trigonal HfZrPtSe6 (space group P3m1, no. 156) | DFT-LDA | ΔH_f -1.03 eV atom⁻¹
rhombohedral CNH6F (space group R3m, no. 160), +0.5% biaxial strain in the (0001) plane | HSE06+D3 | atomic volume 8.2 Å³ per atom
K2MgI4 (space group I4/mmm) | DFT (PBEsol) | atomic volume 40.9 Å³ per atom
rhombohedral Ga3AlP2Bi2 (space group R3m, no. 160) | HSE06 hybrid DFT | atomic volume 25.9 Å³ per atom
tetragonal SrAgPt2Sn (space group I-4m2, no. 119) | PET-MAD-S 1.6 (machine-learned potential) (remark: without LO-TO splitting) | highest-frequency Γ mode without LO–TO splitting 158 1/cm
rhombohedral Ag2Ga3Al3 (space group R32, no. 155) | DFT (PBEsol) | atomic volume 16.8 Å³ per atom
monoclinic Be2Si2P3Sb (space group C2, no. 5) | r2SCAN meta-GGA | atomic volume 18.4 Å³ per atom
hexagonal SrCuBi (space group P6_3/mmc, no. 194) | MACE-MPA-0+D3(BJ) (machine-learned potential) | atomic volume 26.4 Å³ per atom
pyrite-type lead dioxide (space group Pa-3, no. 205), +4.5% shear strain between [110] and [001] | SG4 | strain energy E_s 5.486 meV/atom | shearing stress 2.995 GPa
orthorhombic HfTaNbMo3 (space group Cmm2, no. 35) | PBEsol+DMFT | maximum long-time d-shell magnetic moment in the paramagnetic phase 0.091 μB | max. instantaneous d moment 1.763 μB | QP mass enhancement 1.063
rhombohedral Fe5W3 (space group R32, no. 155) | r2SCAN meta-GGA | electronic density of states near the Fermi level (within about 0.2 eV) 0.527 states/eV per atom | spin polarization around the Fermi energy 25.26 % | largest local spin magnetic moment μ_spin 2.404 μB
rhombohedral CdS (cadmium sulfide) (space group R3m, no. 160) | SG4 (remark: doubtful) | average ε_∞ 6.180 | orientationally averaged refractive index in the long-wavelength limit 2.486; vs observed: CdS (P63mc): refractive index = 2.6 (at 500 nm, 298 K); CdS (wurtzite, P63mc): electronic permittivity = 5.31
wolframite InTaO4 (space group P2/c), -0.5% biaxial strain in the (001) plane | HSE06 hybrid DFT | calculated energy band gap 5.37 eV
rhombohedral In2Al3As2Sb3 (space group R3m, no. 160), -4.5% biaxial strain in the (0001) plane, other dimensions held | r2SCAN meta-GGA | strain energy E_s 56.82 meV/atom | average in-plane stress (σ_xx + σ_yy)/2 (tensile > 0) -7.665 GPa
tetragonal Ca2PdIn (space group P4/mmm, no. 123) | r2SCAN meta-GGA | electronic density of states near the Fermi level (within about 0.2 eV) 0.440 states/eV per atom | direction-averaged Drude plasma frequency 5.802 eV | unscreened plasma energy in the basal plane 5.532 eV | intraband plasma frequency ω_p (E ∥ c) 6.308 eV | mean ρ_0 × λ over crystal directions 12.97 10⁻¹⁶ Ω m² | basal-plane resistivity scaling figure of merit (ρ_0λ) 14.61 10⁻¹⁶ Ω m²
SiSe2 (space group I-42d) | PET-OMAD-S (machine-learned potential) | K_0 21 GPa
orthorhombic LaLu3Se4F4 (space group Imm2, no. 44), on the lattice of LaLu3S4F4 | DFT (PBEsol) | low-frequency dielectric constant 17.2
orthorhombic CaZnSSe (space group Pmm2, no. 25) | evGW0@r2SCAN | calculated direct gap E_g,dir 3.405 eV
tetragonal In5P3Sb2 (space group I-4m2, no. 119) | PET-OMAD-S (machine-learned potential) | Voigt–Reuss–Hill shear modulus 22.69 GPa | modulus of elasticity (Hill average) 59.67 GPa | elastic constant C11 89.86 GPa | elastic constant C12 27.03 GPa | elastic constant C13 44.39 GPa | elastic constant C33 71.91 GPa
hexagonal ScTe (scandium monotelluride) (space group P6_3/mmc, no. 194) | r2SCAN meta-GGA | lowest optical-branch frequency at the BZ center (negative for an imaginary mode) 75.04 1/cm
tetragonal BaYLiAg (space group I4/mmm, no. 139) | r2SCAN meta-GGA | electronic density of states near the Fermi level (within about 0.4 eV) 0.920 states/eV per atom | maximum zone-centre phonon frequency ω_max of the modelled cell 300.0 1/cm | mixing enthalpy with respect to P4/mmm BaYAg2 and P4/mmm BaYLi2 -17.80 meV/atom
sinoite (disilicon dinitride oxide), -0.5% uniaxial strain along [001] | DFT (PBEsol) | atomic volume 12.0 Å³ per atom; vs observed: unstrained Si2N2O (Cmc21): volume = 11.70 Å³/atom (diffraction)
monoclinic Ga3AlPSb3 (space group Cm, no. 8), +1% biaxial strain in the (010) plane | B1WC | calculated direct gap E_g,dir 0.710 eV
VSnS3Se (space group P3m1), on the lattice of VPtS3Se | rVV10 (remark: without LO-TO splitting) | highest-frequency Γ mode without LO–TO splitting 365 1/cm
rhombohedral Sc2PdAl3 (space group R-3m, no. 166) | MS1 | electronic density of states near the Fermi level (within about 0.2 eV) 0.653 states/eV per atom
Zr3Mo2 (space group R-3m) | r2SCAN meta-GGA | 300 K lattice-scattering resistivity in the basal plane 68.06 micro-ohm cm | phonon-limited resistivity along the c axis at 300 K 38.86 micro-ohm cm | λ 0.787 | electron mean free path λ (300 K) 2.616 nm
tetragonal FeRh3Al2 (space group P4/mmm, no. 123), -3% uniaxial strain along [100] | HSE06 hybrid DFT | magnetic moment per atom 0.76 μB per atom
cubic CrAg3S4 (space group P-43m, no. 215) | MS2 | magnetic moment per atom 0.19 μB per atom
TaRh2 (space group Cmmm), +0.8% biaxial strain in the (001) plane | HSEsol+SOC | atomic volume 14.6 Å³ per atom
rhombohedral aluminum carbide, +0.75% biaxial strain in the (11-20) plane | r2SCAN meta-GGA | calculated direct gap E_g,dir 2.356 eV
tetragonal LaAuZnGa2 (space group I-4m2, no. 119), on the lattice of LaCuZnGa2 | DFT (PBEsol) | 300 K lattice-scattering resistivity in the basal plane 16.12 micro-ohm cm | phonon-limited resistivity along the c axis at 300 K 12.70 micro-ohm cm | λ 0.384 | electron mean free path λ (300 K) 9.421 nm
rhombohedral Cd4SSeTe2 (space group R3m, no. 160) | TASK | calculated direct gap E_g,dir 1.330 eV